Simulation summary

formula, symmetry, case, functional, remark, result, experiment
Ni₂Nb, P6₃/mmc, "(101̄0) facet, 12.3 Å thick film", HSE03, -, calculated band-gap energy 0.0 eV, -
Al₃Cu₃Pt, R3m, "Hg substitutional on Al (Hg_Al) (next to 9 Al and 3 Pt), sublattice concentration 1/12", GAM, -, DOS near EF (about ±0.4 eV) 0.347 states/eV per atom, -
HgFr₂F₂Cl₂, I4/mmm, -, DFT-HSE06, -, ΔEf -1.9 eV/atom, -
Ga₂Pd₄LaCa, P6̄m2, "(112̄0) facet, 10.9 Å thick film", DFT-PBEsol, -, vacuum work function 3.7 eV, -
Nb₂O₂F₃, C2/c, -, DFT-r2SCAN, -, unit cell dimension a 13.00 Å; length of lattice vector b 5.176 Å; unit-cell edge length c 5.716 Å; density 5.059 g/cm3; average nearest-neighbor distance ⟨dNN⟩ 2.011 Å; angle between the a and c axes of the conventional cell 110.2 deg, "b = 5.161 Å (X-ray diffraction, on the paper's own axes)"
Ga2Al5As4Sb3, R3m, "neutral Sb vacancy (site 3 of 3), 42-atom cell", HSE12, doubtful, total magnetization of the cell 1 Bohr magnetons, -
Fe2CoGe, F-43m, -, DFT-PBEsol, without LO-TO splitting, maximum zone-center phonon frequency (no LO-TO splitting) 266 cm⁻¹, -
Al₇P₂As₅, I4̄m2, "neutral native P interstitial (Pᵢ), 70-site supercell", DFT-PBEsol, -, calculated energy gap between occupied and unoccupied states 0.214 eV, -
Al₂Ga₃N₂Sb₃, Cm, "(010) facet, 7.7 Å thick film", DFT (LDA), -, calculated band-gap energy 0.9 eV, -
ScTeSe₄, C2/m, "sheet, 3L", HSE12s+SOC, "doubtful: the cells may differ in a second way, such as a distortion that only some of them made, so their differences needn't come from the stated change", DOS near EF (about ±0.2 eV) 0.233 states/eV per atom, -
PdRbCsSe₂, C2/m, -, BEEF-vdW, -, Debye temperature from elastic constants 156.6 K, -
Mn2AuN, R-3m, "(11-20) surface, 4.3 Å film", PBEsol+SOC, doubtful, DOS near EF (about ±0.2 eV) 0.656 states/eV per atom; largest atomic spin magnetic moment 3.249 Bohr magnetons; largest orbital moment magnitude on any atom 0.027 Bohr magnetons, -
GaInCa₃, -, "(001) film, film thickness ca. 8 Å, Miller indices {110} in the underlying tetragonal lattice, Y substitution at the outermost Ca positions", DFT-r2SCAN, doubtful, DOS near EF (about ±0.2 eV) 0.889 states/eV per atom, -
InZnAsSe, R3m, "(112̄0) facet, 12.5 Å thick film", r2SCAN+SOC, -, ionization potential (IP) 5.4 eV, -
AlGa₄N₃P₂, C2, "(100) facet, 15.4 Å thick film", DFT-HSE06, -, calculated band-gap energy 1.2 eV, -
Nb₂SnBaO₈, C2/m, "(100) facet, 13.5 Å thick film", DFT-r2SCAN, -, specific surface energy 1.7 J/m², -
Al₆Ru, Cmcm, "Fe substitutional on Ru (Fe_Ru), sublattice concentration 1/4", DFT-PBEsol, -, energy of substitution 0.8 eV, -
AgNaF₂, P6₃/mmc, -, DFT-r2SCAN, -, median optical transition energy 9.647 eV, -
AuZn5, P21/m, "(010) surface, 4.0 Å film", HSE12s, doubtful: it includes the strain energy of another functional's geometry, specific surface energy 0.9 J/m², -
WHg2TlF6, Immm, "(010) surface, 7.8 Å film", DFT-r2SCAN, -, average nearest-neighbor distance ⟨dNN⟩ 2.255 Å; height difference between the highest and lowest nuclei in the film 5.734 Å; shortest interatomic distance d_min 1.863 Å, -
VGa4, Im-3m, -, BEEF-vdW, -, net magnetic moment μ 0.1 μ_B/atom, -
K3NiO2, P42/mnm, "neutral K vacancy (12-fold site), 24-atom cell, from the pure elements", DFT-r2SCAN, -, formation energy E_f 0.5 eV, -
Pb₄GeTe₅, R3̄m, "(112̄0) facet, 6.7 Å thick film", DFT-r2SCAN, -, specific surface energy 0.5 J/m², -
TiO₂(B), -, "vanadium substitutional on Ti (5-fold site), sublattice concentration 1/12", DFT-r2SCAN, -, calculated energy gap between occupied and unoccupied states 1.144 eV, -
ordered Si₀.₅Ge₀.₅, Imm2, "Bi substitutional on Ge (Bi_Ge) (next to 4 Si), sublattice concentration 1/16", DFT (LDA), doubtful: it includes the strain energy of another functional's geometry, energy of substitution 1.5 eV, -
chalcopyrite CdGeP₂, -, "Ta substitutional on Ge (Ta_Ge), sublattice concentration 1/8", BEEF-vdW, -, total magnetization of the cell 1 Bohr magnetons; largest atomic spin magnetic moment 0.487 Bohr magnetons, -
tetragonal Cd2KRbAs2, "P4mm, no. 99", "neutral antisite Rb on the K sublattice, 24-atom cell, from the pure elements", PET-OMAD-S (machine-learned potential), -, formation energy E_f 0.0 eV, -
In3Al2As5, C2/m, -, DFT-HSE06, -, calculated band-gap energy 0.0 eV, -
ScBi3O6, P21/c, "neutral Sc vacancy, 40-atom cell", DD-r2SCANH, -, calculated energy gap between occupied and unoccupied states 1.367 eV; total magnetization of the cell 1 Bohr magnetons; largest atomic spin magnetic moment 0.214 Bohr magnetons, -
ZnAuPdSc, F4̄3m, -, DFT-PBEsol, -, V/N 16 Å^3/atom, -
TlMgCsTe₂, C2/m, -, DFT-PBEsol, -, lowest q = 0 optical phonon frequency ν_opt (minus sign if imaginary) 23.35 cm⁻¹, -
ZnAcAsO, P4/nmm, "(101) facet, 7.6 Å thick film", DFT-HSE06, -, ionization potential (IP) 4.6 eV, -